First-principles data

Ga7P3As3Sb (R3m), Sn substituting for Ga (site 5 of 7), 1 in 21 by LDA (remark: doubtful: it includes the strain energy of another functional's geometry) → substitutional energy 1.4 eV
KHO(010) surface (P21/c), 5.9 Å thick layer by MACE-MPA-0+D3(BJ) (machine-learned potential) → specific surface energy 0.5 J m⁻²
Ta3WMo(010) surface (C2/m), 4.5 Å thick layer by EAM (force field) → specific surface energy 2.1 J m⁻²
FePdNi4 (C2/m) by MACE-MPA-0 (machine-learned potential) → minimum optical phonon frequency ω_min at the Γ point (imaginary modes negative) 138.5 cm⁻¹
Ba2Pt5Au5 (Pmmm) by r²SCAN (remark: doubtful: the k-mesh, or the interpolation on it, may be too coarse) → a-axis length 4.470 angstrom, b 5.630 angstrom, c 9.830 angstrom
HfS(110) surface (I41md), 11.9 Å thick layer by SevenNet-0 (machine-learned potential) → specific surface energy 0.9 J m⁻²
PbCdSn2Te3Se (Pmmm) by PBEsol → computed energy gap 0.0 eV
Ti6SnSb2(10-10) surface (P-62m), 6.2 Å thick layer by r²SCAN → specific surface energy 1.6 J m⁻²
Mg3ZnIn (C2/m), neutral Mg vacancy (next to 1 In, 7 Mg and 5 Zn), 30-atom simulation cell, with respect to the elemental phases by r²SCAN → energy of formation 0.6 eV
LaPdCuSn2 (Cmme), Pd-site Co, sublattice concentration 1/6 by SG4 → density of states within about 0.4 eV of the Fermi energy 0.486 states/eV per atom
Ni3InBi(11-20) surface (P-6m2), 6.4 Å thick layer by PBEsol → electron work function 4.5 eV
SrAg8Ga4 (C2/m) by rev-vdW-DF2 → density of states within about 0.4 eV of the Fermi energy 0.310 states/eV per atom
Hg2NbF6 (P-31m) by HSE06 → computed energy gap 0.0 eV
PdCoNiAuIn6 (Pm) by LDA → computed energy gap 0.0 eV
BaPdCuSb2 (P4/nmm), neutral Cu-on-Sb antisite (5-fold site), 30-atom cell, from the pure elements by SevenNet-l3i5 (machine-learned potential) → energy of formation 1.5 eV
Cd2ZnSSe2 (Cmc21), Zn-site Cu, sublattice concentration 1/6 by r²SCAN → substitutional energy 1.9 eV
Co2PtSi2, (100) film, ~13 Å thick, indexed on the ordered crystal's axes, outermost Co replaced by Ni by HSE06 → density of states within about 0.2 eV of the Fermi energy 0.421 states/eV per atom
Au2Bi3 (P63/mmc) by HSE06 (remark: doubtful: it includes the strain energy of another functional's geometry) → E_f 0.0 eV/atom
CaPtAs(110) surface (Pmc21), 11.7 Å thick layer by HISS → computed minimum vertical band gap 0.682 eV
M-YTaO4 (C2/c) by HSE06 → a-axis length 6.964 angstrom, b 10.95 angstrom, c 5.048 angstrom; vs experimental value: b = 10.922 Å (powder X-ray diffraction, on the paper's own axes)
KNa2Au3C6 (C2/m) by PET-OMat-S (machine-learned potential) → VRH shear modulus G 19.16 GPa, Young's modulus E in the Hill approximation 49.59 GPa, max. Γ phonon freq. (computed cell) 1991 cm⁻¹, excess enthalpy over a mechanical mixture of P4/mmm NaAuC2 and P4/mmm KAuC2 12.93 meV atom⁻¹, Poisson's ratio (Voigt–Reuss–Hill average) 0.294, vL (polycrystal) 3.664 km/s
NbSn4S8Se2 (P-3m1), Cl substituting for Se, 1 in 6 by rVV10 (remark: doubtful: the cells may differ in a second way, such as a distortion that only some of them made, so their differences needn't come from the stated change) → substitutional energy -1.1 eV
YTlSSe (P63mc) by HISS → computed minimum vertical band gap 3.317 eV, harmonic mean of the directional hole effective masses 0.309 mₑ
Pd5Se (C2/m), (010) surface, 10.8 Å film by WC (remark: doubtful: it includes the strain energy of another functional's geometry) → specific surface energy 1.2 J m⁻²